{"compound": "TiV5", "space_group": "P2/m", "method": "HSE06", "theoretical bandgap energy [eV]": 0.00}
{"compound": "PtAl3", "space_group": "Pnma", "system": "(110) slab, 7.6 Å thick", "method": "HSE06", "theoretical bandgap energy [eV]": 0.00}
{"compound": "CsSnSe3", "space_group": "P-1", "method": "HSE06", "theoretical bandgap energy [eV]": 2.24}
{"compound": "NiWO4", "space_group": "P2/c", "method": "r2SCAN", "remark": "not the ground state", "theoretical bandgap energy [eV]": 1.71, "lab value": "band gap = 3.0 eV (monoclinic wolframite, powder, 300 K, optical absorption)"}
{"compound": "Sr2PtAl", "space_group": "R3m", "method": "HSE06", "theoretical bandgap energy [eV]": 0.00}
{"compound": "ordered Ta0.2Nb0.8", "space_group": "I4/m", "system": "(001) slab, 6.5 Å thick", "method": "HSE06", "theoretical bandgap energy [eV]": 0.00}
{"compound": "AlCoNiAg", "space_group": "Pmmm", "method": "HSE06", "remark": "doubtful: it relaxed to a cell whose proportions differ from the given one's by over 8%", "theoretical bandgap energy [eV]": 0.00}
{"compound": "SrN", "space_group": "C2/m", "system": "(001) surface, 6.6 Å film", "method": "HISS", "remark": "doubtful", "theoretical bandgap energy [eV]": 0.26}
{"compound": "AgH3NBr", "space_group": "P21/m", "system": "(010) surface, 5.9 Å film", "method": "r²SCAN+D3(BJ)-ATM", "theoretical bandgap energy [eV]": 3.01}
{"compound": "ordered Ta3W0.5Mo0.5", "space_group": "I4/mmm", "system": "(100) slab, 6.9 Å thick", "method": "HSE06", "theoretical bandgap energy [eV]": 0.00}
{"compound": "Ru2Co", "space_group": "P-3m1", "method": "MS-B86bl", "theoretical bandgap energy [eV]": 0.00}
{"compound": "Ti4TaRu", "space_group": "C2/m", "system": "(010) slab, 6.7 Å thick", "method": "HSE06", "theoretical bandgap energy [eV]": 0.00}
{"compound": "K2NaRhF6", "space_group": "Fm-3m", "method": "HSE06", "theoretical bandgap energy [eV]": 4.57}
{"compound": "CePd2Si2", "space_group": "I4/mmm", "system": "(100) slab, 4.1 Å thick", "method": "HSE06", "theoretical bandgap energy [eV]": 0.00, "lab value": "bulk CePd2Si2 (I4/mmm): band gap = 0 eV (a metal, no gap)"}
{"compound": "CaZnGe", "space_group": "P63/mmc", "system": "(11-20) slab, 4.2 Å thick", "method": "HSE12", "theoretical bandgap energy [eV]": 0.40}
{"compound": "K2PdTe2", "space_group": "Cmc21", "method": "WC", "theoretical bandgap energy [eV]": 0.83}
{"compound": "Ta5Mn4Fe", "space_group": "P4/mmm", "method": "HISS", "theoretical bandgap energy [eV]": 0.00}
{"compound": "Ti5NbCo6", "space_group": "Immm", "system": "(001) surface, 11.7 Å film", "method": "HSE06", "theoretical bandgap energy [eV]": 0.00}
{"compound": "YAsO", "space_group": "Imm2", "system": "(100) slab, 9.8 Å thick", "method": "HSE06", "theoretical bandgap energy [eV]": 0.00}
{"compound": "Si2CGe", "space_group": "C2/m", "system": "(010) surface, 7.0 Å film", "method": "LDA", "theoretical bandgap energy [eV]": 0.00}
{"compound": "TiPt", "space_group": "P4/mmm", "system": "(110) slab, 5.9 Å thick", "method": "PBEsol", "theoretical bandgap energy [eV]": 0.00}
{"compound": "SbPS3", "space_group": "Pmn21", "method": "HSE06+D3(BJ)", "theoretical bandgap energy [eV]": 1.32}
{"compound": "FrRbK2Br3Cl", "space_group": "Pm", "method": "HSE06", "theoretical bandgap energy [eV]": 5.34}
{"compound": "Sc4AgZn5", "space_group": "P4/mmm", "system": "(110) slab, 6.9 Å thick", "method": "PBEsol", "theoretical bandgap energy [eV]": 0.00}
{"compound": "UO3", "space_group": "P212121", "method": "PBEsol", "theoretical bandgap energy [eV]": 1.97, "lab value": "UO3 (Pm-3m): band gap = 2.17 eV (experimental value quoted from Idriss)"}
{"compound": "CuIrS2", "system": "slab model of the (11-20) surface, around 14 Å in thickness, indices relative to the ordered structure's axes, outermost Ir exchanged for Rh", "method": "HSE06", "theoretical bandgap energy [eV]": 1.04}
{"compound": "Ag8SbAs2", "space_group": "C2/m", "method": "LDA", "theoretical bandgap energy [eV]": 0.00}
{"compound": "K2HfH6", "space_group": "P-62m", "system": "(10-10) surface, 5.4 Å film", "method": "r2SCAN", "theoretical bandgap energy [eV]": 3.50}
{"compound": "RuPdGa2", "space_group": "Fm-3m", "system": "(110) slab, 6.4 Å thick", "method": "HSEsol", "theoretical bandgap energy [eV]": 0.00}
{"compound": "BaPtPdIn2", "space_group": "P4/nmm", "method": "HSE06", "theoretical bandgap energy [eV]": 0.00}
{"compound": "CdI2-type VBr2", "system": "nanosheet, 1-layer slab", "method": "evGW0@r²SCAN", "remark": "not the ground state", "theoretical bandgap energy [eV]": 5.38}
{"compound": "Y3LaO6", "space_group": "R-3", "method": "TM", "theoretical bandgap energy [eV]": 3.42}